Computed values

Calculations on scandium platinum silicide (ScPtSi) (P6̄2m) with a learned potential, harmonic, on a structure that the potential relaxed and DFT didn't yield a lowest Γ-point optical phonon frequency from a machine-learned potential (negative if imaginary) of 58 cm-1, a MLIP highest zone-center phonon frequency without the non-analytical correction of 397 cm-1, a lowest vibrational wavenumber among modes that double the unit cell (machine-learned force field, negative when imaginary) of 54 cm-1, a frequency of the most unstable phonon mode with a machine-learned interatomic potential (negative, or 0 if all modes are stable) of 0 cm-1, a highest phonon frequency from a machine-learned interatomic potential of 418 cm-1 and a first moment of the normalised phonon DOS from a machine-learned potential of 218 cm-1.

With PET-MAD, harmonic (on a structure that the potential relaxed and DFT didn't), we obtain for strontium iridium gallium silicide (SrIr₃GaSi) (P6̄m2) (element: Sr) a lowest Γ-point optical phonon frequency from a machine-learned potential (negative if imaginary) of 89 cm-1, a MLIP highest zone-center phonon frequency without the non-analytical correction of 393 cm-1, a lowest vibrational wavenumber among modes that double the unit cell (machine-learned force field, negative when imaginary) of -45 cm-1, a frequency of the most unstable phonon mode with a machine-learned interatomic potential (negative, or 0 if all modes are stable) of -45 cm-1 and a highest phonon frequency from a machine-learned interatomic potential of 412 cm-1.

Calculations on lutetium nickel phosphide (LuNi₄P₂) (P4₂/mnm) with PET-MAD, harmonic (on a structure that the potential relaxed and DFT didn't) yield a lowest Γ-point optical phonon frequency from a machine-learned potential (negative if imaginary) of 88 cm-1, a MLIP highest zone-center phonon frequency without the non-analytical correction of 332 cm-1, a lowest vibrational wavenumber among modes that double the unit cell (machine-learned force field, negative when imaginary) of 65 cm-1, a frequency of the most unstable phonon mode with a machine-learned interatomic potential (negative, or 0 if all modes are stable) of 0 cm-1, a highest phonon frequency from a machine-learned interatomic potential of 357 cm-1 and a first moment of the normalised phonon DOS from a machine-learned potential of 198 cm-1.

With a learned potential, harmonic, on a structure that the potential relaxed and DFT didn't, we obtain for (CNCl)4(CCl4) (I-4) a lowest Γ-point optical phonon frequency from a machine-learned potential (negative if imaginary) of 30 cm-1, a MLIP highest zone-center phonon frequency without the non-analytical correction of 2245 cm-1, a lowest vibrational wavenumber among modes that double the unit cell (machine-learned force field, negative when imaginary) of -8 cm-1 and a highest phonon frequency from a machine-learned interatomic potential of 2248 cm-1.

Calculations on ordered Ba₂Cd₀.₅Zn₀.₅P₂ (Cm) with a learned potential, harmonic, on a structure that the potential relaxed and DFT didn't yield a lowest Γ-point optical phonon frequency from a machine-learned potential (negative if imaginary) of 47 cm-1, a MLIP highest zone-center phonon frequency without the non-analytical correction of 266 cm-1, a lowest vibrational wavenumber among modes that double the unit cell (machine-learned force field, negative when imaginary) of 33 cm-1, a frequency of the most unstable phonon mode with a machine-learned interatomic potential (negative, or 0 if all modes are stable) of 0 cm-1, a highest phonon frequency from a machine-learned interatomic potential of 294 cm-1 and a first moment of the normalised phonon DOS from a machine-learned potential of 145 cm-1.

Calculations on U₃O₆F (C2/m) with PET-OMat, harmonic, on a structure that the potential relaxed and DFT didn't yield a lowest Γ-point optical phonon frequency from a machine-learned potential (negative if imaginary) of 75 cm-1, a MLIP highest zone-center phonon frequency without the non-analytical correction of 496 cm-1, a lowest vibrational wavenumber among modes that double the unit cell (machine-learned force field, negative when imaginary) of 46 cm-1, a frequency of the most unstable phonon mode with a machine-learned interatomic potential (negative, or 0 if all modes are stable) of 0 cm-1, a highest phonon frequency from a machine-learned interatomic potential of 537 cm-1 and a first moment of the normalised phonon DOS from a machine-learned potential of 272 cm-1.

With PET-MAD, harmonic (on a structure that the potential relaxed and DFT didn't), we obtain for K₅AgBi₂ intermetallic (P6₃/mmc) a lowest Γ-point optical phonon frequency from a machine-learned potential (negative if imaginary) of -6 cm-1, a MLIP highest zone-center phonon frequency without the non-analytical correction of 177 cm-1, a lowest vibrational wavenumber among modes that double the unit cell (machine-learned force field, negative when imaginary) of -18 cm-1, a frequency of the most unstable phonon mode with a machine-learned interatomic potential (negative, or 0 if all modes are stable) of -18 cm-1 and a highest phonon frequency from a machine-learned interatomic potential of 177 cm-1.

With PET-OMat, harmonic (on a structure that the potential relaxed and DFT didn't), we obtain for Ba₂LaCu₂CdO₇ (Pmmm) a lowest Γ-point optical phonon frequency from a machine-learned potential (negative if imaginary) of -81 cm-1, a MLIP highest zone-center phonon frequency without the non-analytical correction of 636 cm-1, a lowest vibrational wavenumber among modes that double the unit cell (machine-learned force field, negative when imaginary) of -119 cm-1, a frequency of the most unstable phonon mode with a machine-learned interatomic potential (negative, or 0 if all modes are stable) of -119 cm-1 and a highest phonon frequency from a machine-learned interatomic potential of 643 cm-1.

Calculations on bismuth nickel sulfide (Bi₄Ni₅S₄) (Fmm2) with PET-OMat, harmonic (on a structure that the potential relaxed and DFT didn't) yield a lowest Γ-point optical phonon frequency from a machine-learned potential (negative if imaginary) of 37 cm-1, a MLIP highest zone-center phonon frequency without the non-analytical correction of 385 cm-1, a lowest vibrational wavenumber among modes that double the unit cell (machine-learned force field, negative when imaginary) of 27 cm-1, a frequency of the most unstable phonon mode with a machine-learned interatomic potential (negative, or 0 if all modes are stable) of 0 cm-1, a highest phonon frequency from a machine-learned interatomic potential of 386 cm-1 and a first moment of the normalised phonon DOS from a machine-learned potential of 154 cm-1.

Calculations on germanium phosphide (P4/mmm) with a learned potential, harmonic, on a structure that the potential relaxed and DFT didn't yield a lowest Γ-point optical phonon frequency from a machine-learned potential (negative if imaginary) of 73 cm-1, a MLIP highest zone-center phonon frequency without the non-analytical correction of 449 cm-1, a lowest vibrational wavenumber among modes that double the unit cell (machine-learned force field, negative when imaginary) of 56 cm-1, a frequency of the most unstable phonon mode with a machine-learned interatomic potential (negative, or 0 if all modes are stable) of 0 cm-1, a highest phonon frequency from a machine-learned interatomic potential of 450 cm-1 and a first moment of the normalised phonon DOS from a machine-learned potential of 202 cm-1. Experiment gives GeP (C2/m) a highest zone-centre phonon of 375 cm⁻¹ (single crystal, polarised Raman).

Calculations on barium chromium neptunium oxide (Ba₂CrNpO₆) (P4/mbm) with PET-OMat, harmonic (on a structure that the potential relaxed and DFT didn't) yield a lowest Γ-point optical phonon frequency from a machine-learned potential (negative if imaginary) of 91 cm-1, a MLIP highest zone-center phonon frequency without the non-analytical correction of 598 cm-1, a lowest vibrational wavenumber among modes that double the unit cell (machine-learned force field, negative when imaginary) of 57 cm-1, a frequency of the most unstable phonon mode with a machine-learned interatomic potential (negative, or 0 if all modes are stable) of 0 cm-1, a highest phonon frequency from a machine-learned interatomic potential of 610 cm-1 and a first moment of the normalised phonon DOS from a machine-learned potential of 256 cm-1.

Calculations on selenium monosulfide (C2) with a learned potential, harmonic, on a structure that the potential relaxed and DFT didn't yield a lowest Γ-point optical phonon frequency from a machine-learned potential (negative if imaginary) of 37 cm-1, a MLIP highest zone-center phonon frequency without the non-analytical correction of 483 cm-1, a lowest vibrational wavenumber among modes that double the unit cell (machine-learned force field, negative when imaginary) of 16 cm-1, a frequency of the most unstable phonon mode with a machine-learned interatomic potential (negative, or 0 if all modes are stable) of -23 cm-1 and a highest phonon frequency from a machine-learned interatomic potential of 487 cm-1.

Calculations on cesium bismuth scandium selenide (CsBiSc₂Se₆) (Cm) with PET-MAD, harmonic (on a structure that the potential relaxed and DFT didn't) yield a lowest Γ-point optical phonon frequency from a machine-learned potential (negative if imaginary) of 33 cm-1, a MLIP highest zone-center phonon frequency without the non-analytical correction of 263 cm-1, a lowest vibrational wavenumber among modes that double the unit cell (machine-learned force field, negative when imaginary) of 13 cm-1, a frequency of the most unstable phonon mode with a machine-learned interatomic potential (negative, or 0 if all modes are stable) of 0 cm-1, a highest phonon frequency from a machine-learned interatomic potential of 295 cm-1 and a first moment of the normalised phonon DOS from a machine-learned potential of 127 cm-1.

Calculations on SrLa₂ON₂ (Immm) with a learned potential, harmonic, on a structure that the potential relaxed and DFT didn't yield a lowest Γ-point optical phonon frequency from a machine-learned potential (negative if imaginary) of 101 cm-1, a MLIP highest zone-center phonon frequency without the non-analytical correction of 416 cm-1, a lowest vibrational wavenumber among modes that double the unit cell (machine-learned force field, negative when imaginary) of 51 cm-1, a frequency of the most unstable phonon mode with a machine-learned interatomic potential (negative, or 0 if all modes are stable) of 0 cm-1, a highest phonon frequency from a machine-learned interatomic potential of 530 cm-1 and a first moment of the normalised phonon DOS from a machine-learned potential of 223 cm-1.

With a learned potential, harmonic, on a structure that the potential relaxed and DFT didn't, we obtain for MnFe3B (Cmcm) a lowest Γ-point optical phonon frequency from a machine-learned potential (negative if imaginary) of 137 cm-1, a MLIP highest zone-center phonon frequency without the non-analytical correction of 569 cm-1, a lowest vibrational wavenumber among modes that double the unit cell (machine-learned force field, negative when imaginary) of 79 cm-1, a frequency of the most unstable phonon mode with a machine-learned interatomic potential (negative, or 0 if all modes are stable) of 0 cm-1, a highest phonon frequency from a machine-learned interatomic potential of 597 cm-1 and a first moment of the normalised phonon DOS from a machine-learned potential of 282 cm-1.

Calculations on GeNF (Iba2) (element: N) with PET-MAD, harmonic (on a structure that the potential relaxed and DFT didn't) yield a lowest Γ-point optical phonon frequency from a machine-learned potential (negative if imaginary) of 39 cm-1, a MLIP highest zone-center phonon frequency without the non-analytical correction of 899 cm-1, a lowest vibrational wavenumber among modes that double the unit cell (machine-learned force field, negative when imaginary) of 21 cm-1, a frequency of the most unstable phonon mode with a machine-learned interatomic potential (negative, or 0 if all modes are stable) of 0 cm-1, a highest phonon frequency from a machine-learned interatomic potential of 938 cm-1 and a first moment of the normalised phonon DOS from a machine-learned potential of 406 cm-1.

With PET-MAD, harmonic, on a structure that the potential relaxed and DFT didn't, we obtain for LiAlPoTe (I2₁2₁2₁) a lowest Γ-point optical phonon frequency from a machine-learned potential (negative if imaginary) of 42 cm-1, a MLIP highest zone-center phonon frequency without the non-analytical correction of 331 cm-1, a lowest vibrational wavenumber among modes that double the unit cell (machine-learned force field, negative when imaginary) of 30 cm-1, a frequency of the most unstable phonon mode with a machine-learned interatomic potential (negative, or 0 if all modes are stable) of 0 cm-1, a highest phonon frequency from a machine-learned interatomic potential of 358 cm-1 and a first moment of the normalised phonon DOS from a machine-learned potential of 184 cm-1.

With a learned potential, harmonic, on a structure that the potential relaxed and DFT didn't, we obtain for sodium copper tantalum selenide (Na₂CuTaSe₄) (P4̄2m) a lowest Γ-point optical phonon frequency from a machine-learned potential (negative if imaginary) of -14 cm-1, a MLIP highest zone-center phonon frequency without the non-analytical correction of 285 cm-1, a lowest vibrational wavenumber among modes that double the unit cell (machine-learned force field, negative when imaginary) of -14 cm-1, a frequency of the most unstable phonon mode with a machine-learned interatomic potential (negative, or 0 if all modes are stable) of -14 cm-1 and a highest phonon frequency from a machine-learned interatomic potential of 295 cm-1.